| Compound | Space group | System | Theory | Remark | Result | measured |
|---|---|---|---|---|---|---|
| Ba2ScCl7 | P21 | - | r2SCAN+rVV10 | - | bulk-to-shear modulus ratio 2.73; speed of sound (longitudinal) 3.51 km s⁻¹; transverse sound velocity 1.74 km s⁻¹; mean sound velocity vm 1.95 km s⁻¹; Debye temperature θD 193 K; minimum lattice contribution to the thermal conductivity 0.43 W m⁻¹ K⁻¹ | - |
| CeBi3S6 (cerium bismuth sulfide) | No. 11 | - | r2SCAN+rVV10 | - | enthalpy of formation -0.94 eV per atom | - |
| Sc-Pd-Au compound Sc3Pd2Au2 | No. 12 | - | DFT (r2SCAN) | metallic, and in good metals electrons carry most of the heat | bulk-to-shear modulus ratio 3.38; speed of sound (longitudinal) 4.04 km s⁻¹; transverse sound velocity 1.86 km s⁻¹; mean sound velocity vm 2.10 km s⁻¹; Debye temperature θD 238 K; minimum lattice contribution to the thermal conductivity 0.63 W m⁻¹ K⁻¹ | - |
| CsSmMgTe3 (cesium samarium magnesium telluride) | No. 63 | - | r2SCAN+rVV10 | 4f levels left out | energy above the convex hull 0.0 meV per atom; mass density 5.04 g cm⁻³; formation energy E_f calculated with spin–orbit coupling (SOC) -1.461 eV per atom | - |
| Ti4CuC3 | P63/mmc | - | DFT (r2SCAN) | - | main component Vzz of the EFG tensor at Cu -2.60 ×10²¹ V/m²; EFG asymmetry (Cu) 0.00; magnitude of CQ(Cu) 13.8 MHz; highest Cu NQR frequency 6.92 MHz | - |
| Tl4NpF10 (thallium neptunium fluoride) | No. 12 | - | DFT (r2SCAN) | - | net magnetic moment μ 0.00 μ_B/atom | - |
| ScCu2In | P63/mmc | - | DFT (r2SCAN) | - | interband ε2 at 3 eV 14; interband ε2 at 5 eV 8.1 | - |
| La-Co-Ru compound LaCoRu | No. 74 | - | DFT (r2SCAN) | - | La 5d PDOS per atom integrated over occupied states 2.4; occupied La 5d band center relative to the Fermi level -2.57 eV; La 4f PDOS per atom integrated over occupied states 0.3; occupied La 4f band center relative to the Fermi level -1.73 eV; Co 3d PDOS per atom integrated over occupied states 7.7; occupied Co 3d band center relative to the Fermi level -2.43 eV | - |
| Cu2InF6 | Pnnm | - | DFT (r2SCAN) | - | valence band effective density of states Nv at room temperature 8.4e+20 cm^-3; energy offset ΔE to the next same-spin valence band 0.00 eV; absolute energy difference between the majority- and minority-spin VBMs 1.17 eV | - |
| Cl6 Ni1 Sb1 Tl1 | No. 149 | - | hybrid DFT (HSE06) | - | calculated min. direct gap 3.29 eV; calculated band gap with SOC 3.09 eV | - |
| Ba2Ir3AuSn4 | P-4m2 | 119Sn Mössbauer spectrum | DFT (r2SCAN) | - | average isomer shift relative to CaSnO3 or SnO2 1.76 mm/s | - |
| La-Pt-Al compound LaPt2Al2 | No. 139 | - | DFT (r2SCAN) | - | elastic shear modulus 23.7 GPa; elastic modulus 66.8 GPa; Poisson ratio 0.41; mass density 9.83 g cm⁻³; incompressibility K 123 GPa; universal elastic anisotropy (AU) 1.4 | - |
| Fr2AgAlI6 | Fm-3m | - | r2SCAN+rVV10 shifted to the HSE06 gap | - | zero-frequency electronic refractive index 2.25; electronic contribution to the dielectric constant 5.06; refractive index at a wavelength of 589 nm 2.28; direct absorption onset at α = 1 μm⁻¹ 1.25 eV; calculated absorption edge offset above Eg 0.44 eV; direct absorption onset at α = 10 μm⁻¹ 4.12 eV | - |
| Ti-Ru-Rh-Zn compound TiRuRhZn | No. 216 | - | DFT (r2SCAN) | - | N(EF) 0.69 per eV per atom | - |
| Fe-Rh-Pt compound Fe2RhPt6 | No. 12 | - | DFT (r2SCAN) | - | enthalpy of formation -0.22 eV per atom | - |
| S1 Sn4 Te3 | No. 166 | - | r2SCAN+rVV10 | - | real part ε1 of the complex permittivity for 633 nm light -4.9; imaginary part of the dielectric function at 633 nm 50 | - |
| CoIrCuGe (cobalt iridium copper germanide) | No. 216 | - | DFT (r2SCAN) | - | real part ε1 of the complex permittivity for 633 nm light -3.1; imaginary part of the dielectric function at 633 nm 15 | - |
| La10Ga5Br4 (lanthanum gallium bromide) | No. 140 | - | r2SCAN+rVV10 | - | average volume per atom 28.5 Å3/atom | volume = 28.77 Å³/atom (diffraction) |
| Sr4AlRuO8 (strontium aluminum ruthenium oxide) | No. 65 | - | DFT (r2SCAN) | - | average spin moment per Ru atom including induced moments 2.92 μB | - |
| Co1 O9 P3 | No. 56 | - | hybrid DFT (HSE06) | - | calculated band gap 3.28 eV | - |
| MnCo5Ga4 | P4/mmm | - | r2SCAN+SOC | - | net spin magnetization 0.48 T | - |
| Sc2CrAgC | P4/mmm | - | DFT (r2SCAN) | - | Sc 3d PDOS per atom integrated over occupied states 1.8; occupied Sc 3d band center relative to the Fermi level -1.97 eV; Cr 3d PDOS per atom integrated over occupied states 4.9; occupied Cr 3d band center relative to the Fermi level -2.11 eV; Ag 4d PDOS per atom integrated over occupied states 9.7; occupied Ag 4d band center relative to the Fermi level -4.92 eV | - |
| Tl5AgI6 (thallium silver iodide) | No. 12 | - | r2SCAN+rVV10 | - | energy above the convex hull 43 meV per atom; cohesive energy (E_coh) 2.59 eV per atom; mass density 6.71 g cm⁻³; formation energy E_f calculated with spin–orbit coupling (SOC) -0.544 eV per atom | - |
| Ti-Pd-Au compound TiPdAu6 | No. 12 | - | DFT (r2SCAN) | - | average volume per atom 16.9 Å3/atom | - |